Calculated properties

| compound | space group | case | measured | method | remark | formation enthalpy [eV atom⁻¹] |
|---|---|---|---|---|---|---|
| Au₃NiKC₆N₆ | P312 | - | - | LDA | doubtful: it includes the strain energy of another functional's geometry | 0.3 |
| ScP | P63/mmc | started as wurtzite | ScP (Fm-3m): formation enthalpy = -343 kJ/mol (298 K, Knudsen effusion at 1767-2209 K) | PBEsol | - | -1.3 |
| SnAlTi₆C₂ | Fm3̄m | - | - | optB88-vdW | doubtful: it includes the strain energy of another functional's geometry | -0.6 |
| PbPtMgLi | F4̄3m | - | - | AM05 | - | -0.5 |
| MgRbCsI₄ | Cmcm | - | - | PBEsol | - | -1.5 |
| Al₃AuNi₄ | P4/mmm | - | - | BLYP | doubtful: it includes the strain energy of another functional's geometry | -0.5 |
| Pt₂Ta₃ZrGe₄ | P1 | 50% unlike-species pairs, P1 ordering | - | PBEsol | - | -0.5 |
| SnCa₂Sr₄GeSe₈ | C2/m | - | - | PBEsol | - | -1.6 |
| TiZr₂HfTe₈ | P2/m | - | - | HSE06+D3(BJ) | - | -1.0 |
| Fe3AlSiGe | P4/mmm | - | - | PET-OMat-S (machine-learned potential) | - | -0.3 |
| PtVSe₃Te | Cm | - | - | SevenNet-l3i5 (machine-learned potential) | doubtful: it includes the strain energy of another functional's geometry | -0.5 |
| Hg5S3SeTe | R3m | - | - | PBEsol | - | -0.1 |
| HgZrS₂ | R3̄m | - | - | r2SCAN | - | -1.3 |
| CdAu₂SiS₄ | I4̄2m | - | - | LDA | doubtful: it includes the strain energy of another functional's geometry | -0.4 |
| WZnAl2 | Pmm2 | - | - | r2SCAN | - | 0.0 |
| Fe4PtPd | F-43m | - | - | LDA | - | 0.0 |
| AlPtLa | C2/m | - | - | AM05 | doubtful: it includes the strain energy of another functional's geometry | -0.9 |
| ZnPt₃Mg₄ | P4/mmm | - | - | PET-OMat-S (machine-learned potential) | - | -0.7 |
| InCaNO | Pca2₁ | - | - | SevenNet-l3i5 (machine-learned potential) | - | -1.3 |
| AlZn₂AgTe₄ | I4̄2m | - | - | MACE-MPA-0 (machine-learned potential) | - | -0.4 |
| Al₃Ga₄SbAs₆ | R3m | - | - | r2SCAN | - | -0.5 |
| GaAsAl₄N₂P₄ | Cm | - | - | PET-OMAD-S (machine-learned potential) | - | -0.5 |
| V11Mn | Immm | - | - | HSE06 | doubtful: it includes the strain energy of another functional's geometry | 0.1 |
| Al₂In₂STe₃ | P3m1 | - | - | rev-vdW-DF2 | - | -0.4 |
| 2H-SiC | P6₃mc | wurtzite-type initial configuration | SiC (3C, F-43m): formation enthalpy = -62.7 kJ/mol (298 K) | RPA@r²SCAN | - | -0.3 |
| Ni₇PdPtCo₃ | Fmmm | - | - | r2SCAN | - | 0.0 |
| AuGdMg₂ | I4/mmm | - | - | r2SCAN | - | -0.3 |
| CuGeP₂ | I4̄2d | - | - | SevenNet-l3i5 (machine-learned potential) | - | -0.1 |
| Zn₂GeSiP₄ | I4̄ | - | - | PBEsol | - | -0.3 |
| Mo₂Ti₂HfN₅ | R3̄m | - | - | PET-OMat-S (machine-learned potential) | - | -1.1 |
| C₁₃H₆Se₁₂ | P1̄ | - | - | HSE06+D3(BJ) | doubtful: it includes the strain energy of another functional's geometry | 0.4 |
| Y5O7 | C2/m | - | - | r2SCAN | - | -3.7 |